Au₂O in the cuprite structure (spin polarisation off) was studied in HSE06, where its theoretical E_gap equals 1.10 eV.

Within a hybrid's calculation of manganese's light (HSE06 ΔSCF on r²SCAN+U's structure, scaled to measurement), O₆Sr₃W (P2₁/c, no. 14) is found to have a photon energy of Mn(II) emission of 2.049 eV.

Bi₂O₇Y₂ (P2₁, no. 4) was studied in r2SCAN, where its cell volume per atom equals 14.6 Å³/atom.

Within r2SCAN, Li₆₀O₆₀Ta₁₁V (C2/m, no. 12) is found to have a theoretical E_gap of 2.31 eV.

Interstitial Co in C₄NbTi₅ (C2/m, no. 12) was studied in r2SCAN, where its single-atom cobalt binding energy in the host equals -1.85 eV, its relaxation volume Ω_rel of an interstitial cobalt atom equals 6.5 Å³ and its change in total magnetic moment of the cell on adding one Co atom equals -2.08 μ_B.

Within r2SCAN, CdGdPd (P6̄2m, no. 189) is found to have a density of 9.47 g/cm^3, a decomposition energy ΔE_d (compound minus competing phases) of -8 meV per atom, an E_coh of 3.75 eV per atom and a density of states at the Fermi energy of 0.60 per eV per atom.

Within r²SCAN+rVV10, As₈Bi₇IrS₂₄ (P1, no. 1) is found to have a formation energy of -0.25 eV per atom.

Within the study of adsorption in HSE06+D4 (starting from r²SCAN+rVV10's structures), the (110) face of GaSb is found to have an adsorption energy of oxygen from HSE06 with the D4 dispersion correction of 1.03 eV, an adsorption energy of sulfur from HSE06 with the D4 dispersion correction of -0.32 eV and an oxygen adsorption energy minus sulfur adsorption energy using HSE06 with the D4 dispersion correction of 1.356 eV.

Within r2SCAN, a dilute V impurity in C₈Sc₁₅V (P3m1, no. 156) is found to have a dopant heat of solution ΔH_sol of 0.32 eV, a dopant solution energy at the solubility limit of 0.58 eV, a dopant relaxation volume of -9.8 Å³ and a solute-vacancy binding energy of -0.25 eV.

The (110) face of chalcopyrite AgGaSe₂ was studied in r²SCAN+rVV10, where its surface energy per unit area equals 0.46 J/m².

S₂TeZn₃ (Cc, no. 9) was studied in G0W0 with spin-orbit coupling, where its theoretical E_gap equals 2.80 eV.

Al₇InN₈ (Cm, no. 8) was studied in HSE06, where its total magnetic moment per atom equals 0.00 μB/atom.